How well do first-principles methods describe fluorite-type SrF2?

Density: lab: 4.24 g/cm³ (293 K); 4.277 g/cm³ (fluorite, from X-ray cell); 4.2 g/cm³; 4.18 g/cm³ (CaF2 type) | calculated: LDA 4.576 g/cm³
Lattice constant a: lab: 5.8 Å (300 K); 5.78 Å; 5.794 Å (fluorite type (C1)) | calculated: LDA 5.67 Å
Volume: lab: 16.26 Å³/atom (diffraction); 15.54 Å³/atom (diffraction) | calculated: PET-MAD-S 1.6 (machine-learned potential) 16.22 Å³/atom; LDA 15.19 Å³/atom; PBE 16.79 Å³/atom
Formation energy: lab: -1215 kJ/mol, or -4.198 eV/atom (formation enthalpy, 298 K); -1216.3 kJ/mol, or -4.202 eV/atom (formation enthalpy, 298 K) | calculated: LDA -4.182 eV/atom; PET-MAD-S 1.6 (machine-learned potential) -4.277 eV/atom; PBE -4.145 eV/atom